DFT results

Calculations on orthorhombic GeSi₂O₆ in C222 (+2.25% biaxial strain in the (001) plane) with r2SCAN+D3(BJ) yield a calculated bandgap energy of 5.35 eV.

Calculations on a 2D sheet of GeS₂ (+1.5% uniaxial strain in its plane, at right angles to a shortest lattice vector) with vdW-DF-cx yield a total energy per atom referenced to zero strain of 2.085 meV per atom and a uniaxial stress as force per unit width (positive for tension) of 1.093 N/m.

Calculations on monoclinic ZrTiH₄ in C2/m with r2SCAN yield a DOS at the Fermi level of 0.258 states/eV per atom.

With WC, we obtain for wurtzite AlP in P63mc a calculated smallest direct gap of 2.332 eV. Experimentally, AlP (zincblende, F-43m) has a smallest direct gap of 3.63 eV (at zone centre, extrapolated to 0 K).

Calculations on delta′-LiAl₃ in Pm3̄m (+1.5% uniaxial strain along [111]) with PBE+D3 yield a lowest Γ-point phonon frequency excluding acoustic modes (imaginary reported as negative) of 212.0 1/cm.

Calculations on W2Re2SSe7 in P3m1 with revPBE (remark: doubtful) yield a density of states N(E) averaged over approximately E_F ± 0.4 eV of 0.438 states/eV per atom.

Calculations on Ti2CO in P-6m2 with PBEsol+U yield an atomic volume of 10.6 Å^3/atom.

Calculations on Sr2ZrTiO6 in Pmm2 with r2SCAN yield an atomic volume of 13.3 Å^3/atom.

Calculations on a sheet of PbSTe (on the lattice of SnSTe) with RPBE yield a calculated bandgap energy of 0.00 eV.

With PBEsol, we obtain for Pd in Fm-3m (at 2.5 GPa) an atomic volume of 14.3 Å^3/atom. As measured, Pd (Fm-3m) at ambient pressure has a volume of 14.75 Å³/atom (diffraction).

Calculations on tetragonal NaBiSn₂O₆ in P4mm (at 3 GPa) with PBE yield a m_h* (harmonic average over directions) of 1.937 m0.

Calculations on tetragonal Ca₂BiTaO₆ in I4/m with PBEsol (remark: doubtful: it includes the strain energy of another functional's geometry) yield a formation energy from the elements of -2.48 eV per atom.

With r2SCAN+rVV10, we obtain for orthorhombic InGaPSb in Pmm2 (remark: doubtful: it includes the strain energy of another functional's geometry) a formation energy from the elements of -0.23 eV per atom.

With PBEsol, we obtain for NaLi7O4 in Cm (-0.5% biaxial strain in the (010) plane) an atomic volume of 8.8 Å^3/atom.

With HSE06@PBE, we obtain for w-BAs (+2.4% biaxial strain in the (0001) plane) a calculated bandgap energy of 1.65 eV. Experiment gives unstrained BAs (zincblende, F-43m) a band gap of 1.83 eV (single crystal, UV-Vis transmission).

With HSEsol, we obtain for monoclinic CuTe₂Cl in P2₁/c a calculated bandgap energy of 1.18 eV. Experimentally, CuTe2Cl (P21/c) has an optical gap of 1.2 eV (single crystal, 298 K, spectral reflectance).